Calculated properties

We ran r2SCAN+D3(BJ) on titanium molybdenum sulfide (TiMoS$_4$) [P$\bar{6}$m2, hexagonal] and found that its volume is 18.5 Å³ per atom.
When aluminum tantalum silicide (AlTaSi$_2$) [R3m, rhombohedral] (at a pressure of 8 GPa) is calculated with DFT-PBE, the volume is 16.2 Å³ per atom.
When ordered CdSn$_{0.5}$Ge$_{0.5}$O$_3$ [R3, rhombohedral] (at a pressure of 8 GPa) is calculated with DFT-PBE, the volume is 11.2 Å³ per atom.
When Ni2Ge [P63/mmc] (at 20 GPa) is calculated with DFT-PBE, the volume is 10.9 Å³ per atom.
When MoTeSe [R3m] is calculated with MACE-MPA-0+D3(BJ) (machine-learned potential), the volume is 22.1 Å³ per atom.
We ran SevenNet-0 (machine-learned potential) on lithium zinc germanide (Li$_2$ZnGe) [Cmcm, orthorhombic] and found that its volume is 17.0 Å³ per atom. Measurements on Li2ZnGe (F-43m) find a volume of 14.28 Å³/atom (diffraction).
When rhombohedral moly disulfide is calculated with PET-MAD-S 1.6+D3(BJ) (machine-learned potential), the volume is 17.8 Å³ per atom. In experiments on MoS2 (R3m), the volume is 17.68 Å³/atom (diffraction).
When germanium(IV) selenide [Ibam, orthorhombic] is calculated with vdW-DF-cx, the volume is 29.1 Å³ per atom.